{"compound": "anhydrous magnesium sulfate", "space_group": "I-4", "method": "DFT (PBEsol)", "computed widest gap near the Fermi level [eV]": 5.668, "computed gap between filled and empty levels [eV]": 5.668}
{"compound": "InGaSb2", "space_group": "Pmn21", "system": "Al substituting for In (site 2 of 2), 1 in 8", "method": "DFT (r2SCAN)", "substitution energy [eV]": -0.04}
{"compound": "Ta4MoS3Se7", "space_group": "Cm", "system": "Sb substituting for S (site 1 of 3), 1 in 9", "method": "r2SCAN+D3(BJ)", "substitution energy [eV]": 2.74}
{"compound": "Ru9Ir7", "space_group": "P3m1", "system": "Pd atom occupying a Ru lattice site (site 7 of 9), 3.7% Pd doping", "method": "DFT (r2SCAN)", "density of states within about 0.4 eV of the Fermi level [states/eV per atom]": 0.917}
{"compound": "Ir2NiCu2Al5(010) surface", "space_group": "Amm2", "system": "4.2 Å thick film", "method": "MACE-MPA-0 (machine-learned potential)", "surface energy [J/m²]": 1.47}
{"compound": "SrAg2GeSi(100) surface", "space_group": "I4mm", "system": "6.6 Å thick film", "method": "hybrid DFT (HSE06)", "density of states within about 0.2 eV of the Fermi level [states/eV per atom]": 0.268}
{"compound": "TiIrAu(100) surface", "space_group": "C2/m", "system": "17.4 Å thick film", "method": "r2SCAN+SOC", "work function [eV]": 4.81}
{"compound": "Sr5Pb3O8", "space_group": "Imm2", "method": "vdW-DF-C09", "remark": "doubtful: it includes the strain energy of another functional's geometry", "energy of formation [eV per atom]": -2.41}
{"compound": "Ta2MoSi2C5", "space_group": "P3m1", "system": "neutral Si vacancy (site 2 of 2), relative to the pure elements, supercell of 40 atoms", "method": "MACE-MPA-0 (machine-learned potential)", "defect formation energy [eV]": 3.79}
{"compound": "Rb2MnF5", "space_group": "P4/mmm", "system": "Pb atom occupying a Mn lattice site, 1/4 substitution", "method": "hybrid DFT (HSE06)", "substitution energy [eV]": 4.14}
{"compound": "ScSi2TaO8", "space_group": "I-4m2", "method": "DFT (PBEsol)", "bulk modulus [GPa]": 232}
{"compound": "La2Pd3AuSb4", "space_group": "C222", "system": "Pb substituting for Sb (site 2 of 3), 1 in 12", "method": "DFT (PBEsol)", "substitution energy [eV]": 0.56}
{"compound": "HfMn2P2(100) surface", "space_group": "I4/mmm", "system": "7.6 Å thick film", "method": "PBEsol+DMFT", "largest lasting moment of a d shell in the paramagnet [μB]": 2.710, "largest instantaneous moment of a d shell [μB]": 3.071}
{"compound": "PtPd2Ni5Si4", "space_group": "Pm", "system": "As atom occupying a Si lattice site (next to 5 Ni, 2 Pd and 2 Pt), 1/8 substitution", "method": "r2SCAN+SOC", "density of states within about 0.4 eV of the Fermi level [states/eV per atom]": 0.236}
{"compound": "hafnon (hafnium(IV) silicate)", "system": "Re atom occupying a Si lattice site, 25% Re doping", "method": "WC", "net spin moment of the cell [μB]": 3, "largest spin moment on one atom [μB]": 1.974}
{"compound": "Nb2CrMn(110) surface", "space_group": "Fm-3m", "system": "4.3 Å thick film", "method": "MGGAC", "net moment [μB per atom]": 0.95}
{"compound": "CaPtAl(100) surface", "space_group": "Pnma", "system": "10.6 Å thick film", "method": "HSEsol", "remark": "doubtful", "density of states within about 0.2 eV of the Fermi level [states/eV per atom]": 0.476}
{"compound": "CoPdSi", "space_group": "P4/nmm", "system": "(100) surface, 3.5 Å film", "method": "hybrid DFT (HSE06)", "net moment [μB per atom]": 0.60}
{"compound": "Pb4SnS5", "space_group": "C2/m", "system": "neutral Pb vacancy (site 1 of 2), 30-atom simulation cell", "method": "r2SCAN0", "computed widest gap near the Fermi level [eV]": 1.575, "computed gap between filled and empty levels [eV]": 1.575, "experiment": "undoped Pb0.8Sn0.2S (alloy, Pnma): band gap 1.22 eV (295 K, diffuse reflectance)"}
{"compound": "CaYAgS3(100) surface", "space_group": "P21/m", "system": "7.3 Å thick film", "method": "hybrid DFT (HSE06)", "computed smallest direct gap [eV]": 1.641}
{"compound": "BaIr2As2(101) surface", "space_group": "I4/mmm", "system": "15.4 Å thick film", "method": "BEEF-vdW", "density of states within about 0.2 eV of the Fermi level [states/eV per atom]": 0.404}
{"compound": "TlHgInBrCl5", "space_group": "P1", "method": "DFT (r2SCAN)", "volume [Å³ per atom]": 31.5}
{"compound": "ScZn2(11-20) surface", "space_group": "P6/mmm", "system": "4.3 Å thick film", "method": "hybrid DFT (HSE06)", "density of states within about 0.2 eV of the Fermi level [states/eV per atom]": 0.699}
{"compound": "V2CrPd", "space_group": "Ama2", "method": "DFT (PBEsol)", "mean distance from V to its 14 nearest neighbours [Å]": 2.739}
{"compound": "Nb2WMo", "space_group": "F-43m", "method": "SevenNet-0 (machine-learned potential)", "bulk modulus [GPa]": 246}
{"compound": "NaMg2AlS4", "space_group": "I-42m", "system": "Si atom occupying an Al lattice site, 1/8 substitution", "method": "DFT (PBEsol)", "remark": "doubtful: the moment doesn't fit the electron count, so bands are partly filled on this k-mesh", "net spin moment of the cell [μB]": 0.750, "largest spin moment on one atom [μB]": 0.167}
{"compound": "L12 FePt3", "space_group": "Pm-3m", "system": "Li atom occupying a Pt lattice site, 1/24 substitution", "method": "PBEsol+DMFT", "remark": "not the ground state", "largest lasting moment of a d shell in the paramagnet [μB]": 2.871, "largest instantaneous moment of a d shell [μB]": 3.019}
{"compound": "La3Se2S", "space_group": "P-3m1", "system": "neutral Se self-interstitial, relative to the pure elements, supercell of 24 atoms", "method": "vdW-DF3-opt2", "remark": "doubtful: it includes the strain energy of another functional's geometry", "defect formation energy [eV]": 0.25}
{"compound": "ordered Hf0.5Ti0.5S2", "space_group": "C2/m", "method": "HISS", "remark": "doubtful", "mean electron mass [electron masses]": 0.63}
{"compound": "W3RuIr2", "space_group": "P4/mmm", "system": "(101) surface, 10.7 Å film", "method": "DFT-LDA", "density of states within about 0.2 eV of the Fermi level [states/eV per atom]": 0.863}
{"compound": "Ba6NO3F2(010) surface", "space_group": "C2/m", "system": "11.7 Å thick film", "method": "vdW-DF3-opt2", "remark": "doubtful: it includes the strain energy of another functional's geometry", "surface energy [J/m²]": 0.49}
{"compound": "Pt2TeSCl4", "space_group": "P1", "method": "vdW-DF2", "remark": "doubtful", "mean electron mass [electron masses]": 1.12}